DFT-PBE run on ordered Ta0.5Nb1.5VN3 in P-62m, No. 189 finished: lattice constant a = 5.018 Å, lattice constant c = 5.626 Å, density = 8.737 g/cm³, mean distance to the nearest neighbour = 2.165 Å, shortest distance between two atoms = 2.144 Å
rSCAN run on 3C-GeC finished: volume = 11.9 Å³ per atom
WC run on (11-20) ordered Ta0.5Nb0.5C surface in R-3m, No. 166, film thickness 7.9 Å finished: computed band gap = 0.00 eV
r²SCAN+D3(BJ) run on CdI2-type MgI2, two-dimensional (2D) nanosheet, number of layers: 2 finished: cleavage energy = 0.19 J/m²
DFT (r2SCAN) run on (0001) β-Si3N4 surface in P63/m, No. 176, film thickness 4.4 Å finished: electron affinity = 4.31 eV [measured: Si3N4 (amorphous): electron affinity = 2.1 eV]
DFT (LDA) run on (100) Al3P2As surface in Pmn21, No. 31, film thickness 5.9 Å finished: ionization potential = 5.56 eV
HSE06@PBE run on GaPSe4 in I-4, (100) surface, 6.0 Å film finished: ionization potential = 6.39 eV
DFT-PBE run on SrPbCl4, (11-20)-oriented film, approx. thickness: 8 Å, orientation: {110} (parent cubic basis), substitution: Hg for outermost Pb finished: ionization potential = 6.42 eV
DFT-PBEsol run on ordered In0.5Al0.5P0.5As0.5 in P3m1, No. 156, neutral Al_In center (site 3 of 3), supercell size: 36 atoms finished: computed widest gap near the Fermi level = 0.932 eV, computed gap between filled and empty levels = 0.932 eV
DFT-PBEsol run on (11-20) Ga2NAs surface in R3m, No. 160, film thickness 3.6 Å finished: surface energy = 0.26 J/m²
SCAN run on (11-20) ordered CdSe0.5Te0.5 surface in P3m1, No. 156, film thickness 6.7 Å finished: electron affinity = 3.85 eV
DFT-PBE run on (11-20) KGdOSe surface in R3m, No. 160, film thickness 7.7 Å finished: electron affinity = 2.45 eV
DFT (r2SCAN) run on (110) ordered Sr0.5Ca0.5Te surface in P4/mmm, No. 123, film thickness 16.2 Å finished: ionization potential = 4.75 eV
DFT (r2SCAN) run on Ag3CuI4 in P-43m, No. 215 finished: highest zone-centre vibration of the computed cell = 126.1 cm⁻¹
HSE03 run on KTaO3 in P4/mmm, No. 123, neutral V_Ta center, biaxial ε_∥ = -1% on (001), 30 atoms/cell finished: computed widest gap near the Fermi level = 2.119 eV, computed gap between filled and empty levels = 0.000 eV, net spin moment of the cell = 5 μB, largest spin moment on one atom = 0.724 μB [measured: undoped KTaO3 (perovskite): band gap = 3.5 eV (indirect)]
PBE+D3(BJ) run on PbCdTe2 in R3m, No. 160 finished: bulk modulus = 17 GPa
DFT-PBEsol run on (11-20) ordered CdSe0.2Te0.8 surface in R3m, No. 160, film thickness 4.5 Å finished: electron affinity = 3.50 eV
DFT-PBE run on WSi3C4 in P3m1, No. 156 finished: density of states within about 0.2 eV of the Fermi level = 0.230 states/eV per atom, shear modulus (Hill average) = 146.4 GPa, Young's modulus (Hill average) = 359.3 GPa, elastic constant C11 = 447.2 GPa, elastic constant C12 = 121.9 GPa, elastic constant C13 = 82.80 GPa
PBE+D3(BJ) run on (110) B3 AlSb surface, film thickness 13.1 Å (remark: doubtful: it includes the strain energy of another functional's geometry) finished: surface energy = 0.79 J/m²
HSE06@PBE run on CdCl2 in R-3m, No. 166, two-dimensional (2D) nanosheet, number of layers: 2 finished: computed band gap = 5.03 eV [measured: bulk CdCl2 (R-3m): band gap = 6.4 eV (single crystal, near-normal-incidence reflectance)]
DFT (LDA) run on ordered PdTeSe0.5S0.5 in P3m1, No. 156, N_Se center (site 2 of 2), 1/6 substitution finished: density of states within about 0.4 eV of the Fermi level = 0.468 states/eV per atom
MACE-MPA-0 (machine-learned potential) run on Ta3As2P in Imm2, No. 44 finished: formation energy = -0.62 eV per atom
DFT (r2SCAN) run on ZrPtSi2 in Pmc21 finished: density of states within about 0.2 eV of the Fermi level = 0.464 states/eV per atom
hybrid DFT (HSE06) run on wurtzite InN in P63mc, (11-20) surface, 5.3 Å film finished: computed smallest direct gap = 1.293 eV [measured: bulk InN (P63mc): band gap = 0.7 eV (300 K, direct)]